When Pt<sub>2</sub>Sc<sub>2</sub>O<sub>7</sub> (Fd-3m) (pH: 7, window: potential) is calculated with a Pourbaix diagram (r2SCAN, with tabulated energies of ions and oxides), the ΔG<sub>pbx</sub> (pH 7, 0 V) is 0.67 eV per atom, the mole fraction of constituent elements other than O and H leached or evolved as gas at 0 V, pH 7 is 0.00 %, the V(O-containing solid products)/V(parent) at pH 7, E = 0 V is 0.5, the lower potential limit of aqueous stability at pH 7 is 0.92 V and the upper edge of the electrochemical stability window in pH 7 aqueous electrolyte is 2.50 V. We ran a Pourbaix diagram (r2SCAN, with tabulated energies of ions and oxides) on V<sub>4</sub>C (I4<sub>1</sub>/amd) (pH: 7) and found that its ΔG<sub>pbx</sub> (pH 7, 0 V) is 1.63 eV per atom, its mole fraction of constituent elements other than O and H leached or evolved as gas at 0 V, pH 7 is 20 % and its V(O-containing solid products)/V(parent) at pH 7, E = 0 V is 1.7. When Fe<sub>4</sub>AlGe (C2/m) (pH: 7) is calculated with a Pourbaix diagram (r2SCAN, with tabulated energies of ions and oxides), the ΔG<sub>pbx</sub> (pH 7, 0 V) is 1.07 eV per atom, the mole fraction of constituent elements other than O and H leached or evolved as gas at 0 V, pH 7 is 75 % and the V(O-containing solid products)/V(parent) at pH 7, E = 0 V is 0.7. We ran a Pourbaix diagram (r2SCAN, with tabulated energies of ions and oxides) on BaMg2 (P63/mmc) (pH: 7) and found that its ΔG<sub>pbx</sub> (pH 7, 0 V) is 4.50 eV per atom, its mole fraction of constituent elements other than O and H leached or evolved as gas at 0 V, pH 7 is 100 % and its V(O-containing solid products)/V(parent) at pH 7, E = 0 V is 0.0. When HfAl<sub>4</sub>C<sub>4</sub> (P-3m1) (pH: 7) is calculated with a Pourbaix diagram (r2SCAN, with tabulated energies of ions and oxides), the ΔG<sub>pbx</sub> (pH 7, 0 V) is 2.56 eV per atom, the mole fraction of constituent elements other than O and H leached or evolved as gas at 0 V, pH 7 is 44 % and the V(O-containing solid products)/V(parent) at pH 7, E = 0 V is 2.1. We ran a Pourbaix diagram (r2SCAN, with tabulated energies of ions and oxides) on SrHgCd<sub>2</sub> (Cmcm) (pH: 7) and found that its ΔG<sub>pbx</sub> (pH 7, 0 V) is 1.12 eV per atom, its mole fraction of constituent elements other than O and H leached or evolved as gas at 0 V, pH 7 is 75 % and its V(O-containing solid products)/V(parent) at pH 7, E = 0 V is 0.0.